Crystal; Symmetry; System; Functional; Remark; Result; experiment
ScNi2P2; P-3m1; -; DFT-LDA; -; density of states within about 0.2 eV of the Fermi energy 0.799 states/eV per atom; -
InGaZnO4; R3m; -1.5% uniaxial deformation along [1-100]; DFT-LDA; -; atomic volume 11 Å^3/atom; -
Fr2BaCl4; I4/mmm; -; r2SCAN+SOC; doubtful; hole eff. mass (directional harmonic avg.) 2.377 m₀; -
HgPb2I2Cl2; Cm; -; vdW-DF2; -; effective mass of electrons 0.33 m₀; -
Ba4Ag; Pm-3m; -; GGA-PBEsol; -; ΔH_f 0.0 eV atom⁻¹; -
tetradymite-type Bi2Se2Te; -; -0.75% (0001) biaxial strain; r2SCAN+D3(BJ); -; atomic volume 31 Å^3/atom; unstrained Bi2Se2Te (R-3m): volume = 29.43 Å³/atom (diffraction)
Al6Si5; R-3c; -0.8% (0001) biaxial strain; r²SCAN; -; computed direct gap E_g,dir 1.001 eV; -
InAlPSb; Pmc2_1; -; PET-MAD-S 1.6 (machine-learned potential); -; "transverse wave speed c_T in a polycrystalline solid 2.475 km/s; Θ_D (elastic) 273.2 K"; -
Mo2Se3Te; P-6m2; -; HSE06+D3(BJ); -; lowest ω_opt(Γ) (< 0 if imaginary) 24.41 1/cm; -
ordered Al0.5Sc0.5N; C2/m; (100)-plane biaxial strain: +3%, cell clamped out of plane; HSE; -; computed direct gap E_g,dir 2.493 eV; -
Cu2AgVTe4; P-42m; -; DFT-LDA; -; compression modulus 35 GPa; -
W2NiAl3; R-3m; -; LAK; -; density of states within about 0.2 eV of the Fermi energy 0.388 states/eV per atom; -
ZrTaRu2; P4/mmm; -; optB88-vdW; -; atomic volume 17 Å^3/atom; -
InAlPAs; Pmm2; (001)-plane biaxial strain: +3%, cell clamped out of plane; rSCAN; -; "strain energy E_s 20.49 meV atom⁻¹; average in-plane stress (σ_xx + σ_yy)/2 (tensile > 0) 4.291 GPa"; -
SrB2C2; I4/mcm; -; mTASK; -; hole eff. mass (directional harmonic avg.) 0.537 m₀; -
V4GaSn; P4/mmm; -; HSE; -; "density of states within about 0.2 eV of the Fermi energy 0.366 states/eV per atom; isotropic shear modulus μ (Hill approximation) 93.12 GPa; Young's modulus E in the Hill approximation 236.9 GPa; elastic constant C11 266.9 GPa; elastic constant C12 151.6 GPa; elastic constant C13 112.7 GPa"; -
RuCoPbO6; P312; under 8 GPa; HSEsol; doubtful; computed VBM–CBM gap 1.1 eV; -
CaLaNS; R3m; -; r²SCAN; -; ΔH_f -2.0 eV atom⁻¹; -
AgInTe2; I-42d; uniaxial strain ∥ [110]: +2.25%, transverse dimensions constant; r²SCAN; -; lowest ω_opt(Γ) (< 0 if imaginary) 30.54 1/cm; -
BaHfS3; C2/m; -; PET-OMAD-S (machine-learned potential); -; lowest ω_opt(Γ) (< 0 if imaginary) -34.57 1/cm; -
YRu2RhB2; Cmmm; -; r²SCAN; -; ΔH_f -0.6 eV atom⁻¹; -
CuSc2O; R3m; -1.5% (0001) biaxial strain; r²SCAN; -; lowest ω_opt(Γ) (< 0 if imaginary) 144.7 1/cm; -
ZrCu2Ni2Ga; Imm2; +1% (001) biaxial strain; MN15-L; -; density of states within about 0.2 eV of the Fermi energy 0.723 states/eV per atom; -
SrCaSn3O8; Cm; -; r²SCAN; -; "average distance from Ca to its 6 nearest neighbors 2.433 angstrom; average distance from Sr to its 6 nearest neighbors 2.506 angstrom"; -